Simulation summary

Compound, Symmetry, Case, Method, Remark, Result, experiment
SrCuAs, "P-6m2, hexagonal", "(11-20) slab, film thickness 6.2 Å", DFT-HSE06, doubtful: this k-mesh is coarse for a metal, CBM depth below vacuum 3.2 eV, -
Ba6Au2Al, "Fmmm, orthorhombic", "neutral gold self-interstitial (Au_i), 27-atom host supercell", HSE12s, -, DOS within ~0.4 eV of EF 0.762 states/eV per atom, -
tungsten trioxide (WO3), "P4/nmm, tetragonal", "lithium on the tungsten site (LiW), 1/8 substitution", DFT-PBEsol, doubtful: the cell isn't fully relaxed, ΔE_sub 12.2 eV, -
Cr2Pd9Sb, "P4/mmm, tetragonal", "neutral vacant palladium site (VPd) (site 1 of 4), 24-atom host supercell", PBEsol+DMFT, -, max. long-lived d moment (PM state) 4.343 Bohr magnetons; maximum equal-time d-shell moment 4.430 Bohr magnetons, -
B3N2As, "I-4m2, tetragonal", -, DFT-HSE06, -, "calculated direct gap Eg,dir 2.001 eV", -
SnZn2HgS4, "P-42m, tetragonal", -, DFT (LDA), -, ΔEf -0.5 eV per atom, -
Pt4AuCu, P4/mmm, "neutral Cu vacancy, 24-atom cell", DFT-HSE06, -, DOS within ~0.4 eV of EF 0.804 states/eV per atom, -
Ru2Rh9Pt, "P4/mmm, tetragonal", "neutral vacant rhodium site (VRh) (site 1 of 4), 48-atom host supercell", DFT-r2SCAN, -, DOS within ~0.4 eV of EF 1.217 states/eV per atom, -
NbNiB, "P-62m, hexagonal", -, DFT-r2SCAN, -, a-axis lattice constant 5.889 angstrom; unit-cell parameter c 3.294 angstrom, -
NiAg5Cu6Sn4, "Pm, monoclinic", "neutral vacant tin site (VSn) (next to 8 Ag and 4 Cu), 32-atom host supercell", DFT-PBEsol, -, DOS within ~0.4 eV of EF 0.347 states/eV per atom, -
Ga4Se3S, "C2/m, monoclinic", "neutral antisite selenium on the gallium sublattice (SeGa) (site 4 of 4), 32-atom host supercell", rVV10, -, total spin magnetic moment of the cell 1 Bohr magnetons; highest spin moment of any atom 0.343 Bohr magnetons, -
NbTi5O12, "C2/m, monoclinic", "neutral vacant titanium site (VTi) (site 3 of 3), 36-atom cell, chemical potentials of the pure elements", DFT-HSE06, doubtful: it includes the strain energy of another functional's geometry, formation energy E_f 10.7 eV, -
hexagonal beta-CuCNS, -, -, DSH, -, calculated widest band gap in the vicinity of the Fermi level 4.458 eV; calculated highest occupied to lowest unoccupied eigenvalue gap 4.458 eV, band gap = 3.6 eV
V2Te, P4/nmm, "Br substituting for Te, 1 in 8", DFT (LDA), doubtful: it includes the strain energy of another functional's geometry, ΔE_sub -0.4 eV, -
TaNb2Mo3, "Cmmm, orthorhombic", -, r2SCAN+rVV10, -, ΔEf -0.1 eV per atom, -
Pd5In6, "C2/m, monoclinic", "neutral vacant indium site (VIn) (13-fold site), 33-atom supercell, Pd-rich conditions", DFT (LDA), doubtful: it includes the strain energy of another functional's geometry, formation energy E_f 0.9 eV, -
Zr3MoVRuSi3, "Pm, monoclinic", -, DFT (LDA), doubtful: it includes the strain energy of another functional's geometry, ΔEf -0.8 eV per atom, -
WRu3CoSi5, "P4mm, tetragonal", "(110) slab, film thickness 8.2 Å", DFT-HSE06, doubtful: it includes the strain energy of another functional's geometry, surface formation energy 1.5 J m⁻², -
Na2ScTlCl6, "R3, rhombohedral", -, DFT-HSE06, -, calculated widest band gap in the vicinity of the Fermi level 4.764 eV; calculated highest occupied to lowest unoccupied eigenvalue gap 4.764 eV, -
RuFeP4, "P2/m, monoclinic", -, HISS, -, calculated band-gap energy 1.5 eV, -
WCo3, "Pmmn, orthorhombic", -, DFT-r2SCAN, -, ΔEf 0.1 eV per atom, -
PbZnTe2, -, "neutral vacant zinc site (VZn) in a sheet, 36-atom cell, chemical potentials of the pure elements", DFT-PBEsol, -, formation energy E_f 1.4 eV, -
Zr3Au2In, "P4/mmm, tetragonal", "(110) slab, film thickness 8.7 Å", DFT-PBEsol, -, surface formation energy 1.5 J m⁻², -
In2Ga2Al2AsSb5, P1, -, DFT-r2SCAN, -, ΔEf -0.3 eV per atom, -